Calculated properties

Formula	Symmetry	Theory	Remark	V/N [Å3/atom]	measured
orthorhombic MnFe$_2$Ni$_4$Ga intermetallic	Amm2	PBEsol	-	11	-
La4AgAuSi4	Cm	r2SCAN	-	24	-
rhombohedral GaAl$_3$P$_3$Bi	R3m	PET-OMAD-S (machine-learned potential)	-	23	-
orthorhombic Co$_2$HfGe$_2$ (cobalt hafnium germanide)	Fmmm	PBEsol	doubtful: it relaxed to a cell whose proportions differ from the given one's by over 8%	14	-
orthorhombic TiMo$_6$ intermetallic	Fmmm	r2SCAN	-	16	-
orthorhombic Fe$_6$PdNi$_5$ intermetallic	Cmmm	PBEsol	-	11	-
orthorhombic CuFeCoSnGe	Pmma	PBEsol	-	14	-
YZr5Zn6	Immm	PBEsol	-	18	-
tetragonal V$_3$Te$_2$ (vanadium telluride)	I4/mmm	rVV10	-	20	-
tetragonal TaNb$_2$Mo$_3$ intermetallic	P4/mmm	PBEsol	-	16	-
Ti6In2O	Fm-3m	r2SCAN	-	16	-
triclinic Sn$_4$SiCGe$_4$	P1	r2SCAN	-	24	-
hexagonal MgGa$_2$ intermetallic	P6$_3$/mmc	PBEsol	-	18	volume = 19.01 Å³/atom (diffraction)
LuGaO3	R-3c	PBEsol	-	11	-
tetragonal ordered MgS$_{0.75}$Te$_{0.125}$Se$_{0.125}$	I$\bar{4}$2m	PET-MAD-S 1.6+D3(BJ) (machine-learned potential)	-	24	-
triclinic ordered Sn$_{0.25}$Si$_{0.75}$	P1	r2SCAN	-	21	-